SnCdAg2Se2S2 in Pm; PBEsol; volume: 25.5 Å³/atom
zinc-blende gallium mononitride in F-43m, +3% biaxial strain in the (110) plane; optB88-vdW; volume: 12.2 Å³/atom; vs lab value: unstrained GaN (P63mc): volume = 11.52 Å³/atom (diffraction)
KFrBr2 in R-3m; HSE06; volume: 44.4 Å³/atom
Au2Rb5CsBr4 in C2/m; BEEF-vdW; volume: 47.0 Å³/atom
ZnCd3Se3Te in Cm, +0.75% uniaxial strain along [100]; r²SCAN; volume: 28.8 Å³/atom
Na2KCsSe2 in P4mm; PET-OMat-S (machine-learned potential); volume: 32.6 Å³/atom
Cu2Rb2OSe in Amm2; MACE-MPA-0 (machine-learned potential); volume: 28.9 Å³/atom
TaNbV2O10 in Amm2; PBEsol; volume: 15.4 Å³/atom
CdCu2GeSSe3 in Cm; PET-MAD-S 1.6 (machine-learned potential); volume: 22.2 Å³/atom
MoSi2-type PdTi2; r²SCAN; volume: 15.9 Å³/atom; vs lab value: volume = 16.00 Å³/atom (diffraction)
chalcopyrite cadmium germanium diphosphide in I-42d, -2% biaxial strain in the (110) plane; HSE06; volume: 21.9 Å³/atom; vs lab value: unstrained CdGeP2 (I-42d): volume = 22.15 Å³/atom (diffraction)
Al2S3 (dialuminum trisulfide) in Cc; WC; volume: 21.2 Å³/atom
AlAg5 in P4/mmm; r2SCAN+SOC; volume: 16.9 Å³/atom
La2Mg in Cmcm, +0.5% biaxial strain in the (001) plane; r²SCAN; volume: 34.2 Å³/atom
Au2Ta in I4/mmm; PBEsol; volume: 17.0 Å³/atom
NbHfLaO6 in P-31c; PBEsol; volume: 14.1 Å³/atom